Calculated properties

KInSe2 [I-42d] | LDA+U | computed band gap: 1.21 eV; vs experiment: KInSe2 (C2/c): optical gap = 2.71 eV (at an unstated temperature, from a Tauc plot of absorption, on a film)